{"compound": "Zr2Ta2SnC3Sb", "space_group": "P3m1", "method": "r²SCAN+rVV10", "atomic volume [A^3/atom]": 16}
{"compound": "ordered Rb0.25K0.75Sc9Zr4O2", "space_group": "P-6m2, no. 187", "method": "r2SCAN meta-GGA", "atomic volume [A^3/atom]": 22}
{"compound": "La8CuTe7", "space_group": "Fm-3m", "method": "r²SCAN+rVV10", "atomic volume [A^3/atom]": 33}
{"compound": "CsSc4Ir12Zn2Sn2", "space_group": "Cmmm", "method": "r2SCAN meta-GGA", "atomic volume [A^3/atom]": 18}
{"compound": "Co2IrPd6", "space_group": "P-3m1", "method": "r2SCAN meta-GGA", "atomic volume [A^3/atom]": 14}
{"compound": "TaNb2SnC2 (tantalum niobium tin carbide)", "space_group": "P6_3/mmc, no. 194", "method": "r2SCAN meta-GGA", "atomic volume [A^3/atom]": 14}
{"compound": "Mn5SiB2", "space_group": "I4/mcm, no. 140", "method": "r2SCAN meta-GGA", "atomic volume [A^3/atom]": 10}
{"compound": "NbPo2", "space_group": "C2/m, no. 12", "method": "r²SCAN+rVV10", "atomic volume [A^3/atom]": 29}
{"compound": "BaNd2Ir2H12Te", "space_group": "P-3m1, no. 164", "method": "r2SCAN meta-GGA", "atomic volume [A^3/atom]": 13}
{"compound": "Li7Ag2Ta15O44 (lithium silver tantalum oxide)", "space_group": "R3, no. 146", "method": "r2SCAN meta-GGA", "atomic volume [A^3/atom]": 12}
{"compound": "perovskite ScCrO3", "method": "r2SCAN meta-GGA", "atomic volume [A^3/atom]": 10}
{"compound": "Pb10Ir6O27 (lead iridium oxide)", "space_group": "R3m, no. 160", "method": "r2SCAN meta-GGA", "atomic volume [A^3/atom]": 13}
{"compound": "HgPt4Te3", "space_group": "Pm", "method": "r²SCAN-L", "atomic volume [A^3/atom]": 24}
{"compound": "NaGdAu14Se16 (sodium gadolinium gold selenide)", "space_group": "C2/m, no. 12", "method": "r²SCAN+rVV10", "atomic volume [A^3/atom]": 24}
{"compound": "Sr2MgMoO6", "space_group": "Fm-3m", "method": "r2SCAN meta-GGA", "atomic volume [A^3/atom]": 12, "measured": "Sr2MgMoO6 (P-1): volume = 12.29 Å³/atom (diffraction)"}
{"compound": "Sc3Zn3N (scandium zinc nitride)", "space_group": "Fd-3m, no. 227", "method": "r2SCAN meta-GGA", "atomic volume [A^3/atom]": 15}
{"compound": "BaSiN2", "space_group": "Cmce, no. 64", "method": "r2SCAN meta-GGA", "atomic volume [A^3/atom]": 15, "measured": "volume = 15.09 Å³/atom (150 K, diffraction)"}
{"compound": "Fe2Pt intermetallic", "space_group": "P2/m, no. 10", "method": "r2SCAN meta-GGA", "atomic volume [A^3/atom]": 13}
{"compound": "SiNF", "space_group": "Pca2_1, no. 29", "method": "r2SCAN meta-GGA", "atomic volume [A^3/atom]": 12}
{"compound": "NaHf2Al7Si", "space_group": "P4/nmm", "method": "r2SCAN meta-GGA", "atomic volume [A^3/atom]": 18}
{"compound": "CsTi18B18O6N6", "space_group": "P-62m, no. 189", "method": "r²SCAN+rVV10", "atomic volume [A^3/atom]": 10}
{"compound": "Cu5CoAs2Se4", "space_group": "P-6m2", "method": "r2SCAN meta-GGA", "atomic volume [A^3/atom]": 20}
{"compound": "Ca4Ta2O9 (calcium tantalum oxide)", "space_group": "P-3c1, no. 165", "method": "r2SCAN meta-GGA", "atomic volume [A^3/atom]": 13}
{"compound": "D022 VAl3", "space_group": "I4/mmm", "method": "r²SCAN+rVV10", "atomic volume [A^3/atom]": 14}